* Ca$_3$O$_2$ (P6$_3$/mcm, #193): DFT-r2SCAN average volume per atom 19 Å³ per atom
* magnesium silicon arsenide (P3m1, #156): r2SCAN+rVV10 average volume per atom 22 Å³ per atom
* boron phosphide (Pa$\bar{3}$, #205): DFT-r2SCAN average volume per atom 11 Å³ per atom [experimental value: BP (F-43m): volume 11.77 Å³/atom (diffraction)]
* Sr$_2$O$_4$ (Cm, #8): DFT-r2SCAN average volume per atom 16 Å³ per atom [experimental value: Sr2O4 (I4/mmm): volume 13.76 Å³/atom (diffraction)]
* RuTeS (P213): r2SCAN+rVV10 average volume per atom 18 Å³ per atom
* Ga$_3$As$_2$P (Imm2, #44): DFT-HSE06 average volume per atom 22 Å³ per atom
* TiCa$_2$O$_4$ (Pnma, #62), non-spin-polarized: DFT-r2SCAN average volume per atom 15 Å³ per atom
* Sr2YMnO5 (P21/m): r2SCAN+U average volume per atom 14 Å³ per atom
* Nb$_2$ZnTe$_4$ (F$\bar{4}$3m, #216): r2SCAN+rVV10 average volume per atom 27 Å³ per atom
* Zr$_4$BN$_3$ (Pm$\bar{3}$m, #221): DFT-r2SCAN average volume per atom 13 Å³ per atom
* GaMnB (C2/m, #12): DFT-r2SCAN average volume per atom 12 Å³ per atom
* W$_7$Si$_3$ (P6$_3$/mmc, #194): DFT-r2SCAN average volume per atom 15 Å³ per atom
* In$_2$NiO$_5$ (P$\bar{1}$, #2): r2SCAN+U average volume per atom 12 Å³ per atom
* CuCo$_2$Ge$_3$ (Pnma, #62): DFT-r2SCAN average volume per atom 14 Å³ per atom
* ScHg2Sn (Cmcm): r2SCAN+rVV10 average volume per atom 22 Å³ per atom
* BeCN$_2$ (I$\bar{4}$2d, #122): r2SCAN+rVV10 average volume per atom 9 Å³ per atom
* BeGa2SiN4 (P3m1): DFT-r2SCAN average volume per atom 10 Å³ per atom
* Ba5C2F2 (Cm): DFT-r2SCAN average volume per atom 36 Å³ per atom
* AuBr (Cmcm), no spin: r2SCAN+rVV10 average volume per atom 28 Å³ per atom [experimental value: AuBr (I41/amd): volume 27.85 Å³/atom (diffraction)]
* Be$_2$MnNb (R$\bar{3}$m, #166): DFT-r2SCAN average volume per atom 12 Å³ per atom
* rock-salt LiBr (Fm-3m): DFT-r2SCAN average volume per atom 21 Å³ per atom [experimental value: volume 20.81 Å³/atom (diffraction)]
* Li2MnSiO4 (Pmn21): DFT-HSE06 average volume per atom 10 Å³ per atom [experimental value: volume 10.52 Å³/atom (295 K, diffraction)]
* HfMnCu$_2$S$_4$ (C2/c, #15): r2SCAN+rVV10 average volume per atom 18 Å³ per atom
* GaWSi (Pbcm, #57): DFT-r2SCAN average volume per atom 16 Å³ per atom
* β-antimony tetroxide (C2/c, #15), non-spin-polarized: r2SCAN+rVV10 average volume per atom 13 Å³ per atom [experimental value: SbO2 (C2/c): volume 12.66 Å³/atom (diffraction)]
* barium carbide (Cmmm, #65): DFT-r2SCAN average volume per atom 20 Å³ per atom
* Lu2HgSiO6 (P42/nnm): r2SCAN+rVV10 average volume per atom 12 Å³ per atom
* BeLi$_2$Cl$_4$ (R$\bar{3}$, #148): r2SCAN0 average volume per atom 23 Å³ per atom
* Cu$_2$V$_2$La (I4/mmm, #139): DFT-r2SCAN average volume per atom 20 Å³ per atom
* YCoB$_2$O$_6$ (P2/c, #13): r2SCAN+U average volume per atom 10 Å³ per atom
* NiNbLa$_6$ (P6$_3$/mmc, #194): DFT-r2SCAN average volume per atom 31 Å³ per atom
* Sc$_2$Zn$_2$S$_5$ (P$\bar{3}$m1, #164): r2SCAN+rVV10 average volume per atom 21 Å³ per atom